As measured, MgAgSb (I-4c2) at ambient pressure has a band gap of 0.16 eV (estimate from experiment). According to DFT-PBEsol, MgAgSb in F-43m (at 6 GPa) has a calculated band gap of 0.0 eV.

According to HSE06@PBE, AlB2N2P in I-4m2 (-3.6% uniaxial strain along [100]) has a calculated band gap of 1.5 eV.

At the DFT-PBE level, TiRuPtSi2 in I-4m2, tetragonal (cell parameters taken from ZrRuPtSi2) shows a calculated band gap of 0.0 eV.

At the HSE06@PBE level, Al3PAs2 in I-4m2, tetragonal shows a calculated band gap of 2.1 eV.

Measurements on SiC (F-43m) find a band gap of 2.3 eV (β, sphalerite, 298 K). At the PBE0 level, 3C-SiC shows a calculated band gap of 3.0 eV.

According to PBEsol0, Al2PSb in P-4m2, tetragonal has a calculated band gap of 1.9 eV.

Experiment gives BAs (cubic, F-43m) at ambient pressure a band gap of 1.81 eV. According to GW (G0W0@PBE), cubic BAs in F-43m, cubic (at 6 GPa) has a calculated band gap of 1.7 eV.

In experiments on Cs2PtBr6 (Fm-3m), the optical gap is 1.88 eV (powder). According to HSE06@PBE, vacancy-ordered double perovskite Cs2PtBr6 in Fm-3m, cubic has a calculated band gap of 2.4 eV.

At the PBE0@PBE level, NaTlO2 in R-3m, rhombohedral shows a calculated band gap of 2.4 eV.

At the GW (G0W0@PBE) level, MgC2 in I4/mmm, tetragonal shows a calculated band gap of 3.2 eV.

Experiment gives CaSi2 (I41/amd) a band gap of 0 eV (a metal, no gap). According to PW91, α-ThSi2-type CaSi2 has a calculated band gap of 0.0 eV.

Experimentally, unstrained Zn (P63/mmc) has a band gap of 0 eV (a metal, no gap). According to PBEsol+D3(BJ), hcp Zn in P63/mmc, hexagonal (biaxially strained by +1.2% in the (0001) plane) has a calculated band gap of 0.0 eV.

As measured, BeSe (adamantine, F-43m) at ambient pressure has a band gap of 4.3 eV (300 K). According to GW (G0W0@PBE), zinc-blende BeSe (at 10 GPa) has a calculated band gap of 3.5 eV.

In experiments on Cs2TeI6 (Fm-3m), the optical gap is 1.59 eV (approximate, UV-visible diffuse reflectance). According to HSE06@PBE, vacancy-ordered double perovskite Cs2TeI6 has a calculated band gap of 1.9 eV.

As measured, unstrained SrSe (NaCl type, Fm-3m) has an optical gap of 3.73 eV (300 K, absorption edge). According to DFT-HSE06, NaCl-type SrSe (biaxially strained by -1.2% in the (001) plane) has a calculated band gap of 3.0 eV.

According to WC, TaC2 in P6/mmm, hexagonal (cell parameters taken from TaB2) has a calculated band gap of 0.0 eV.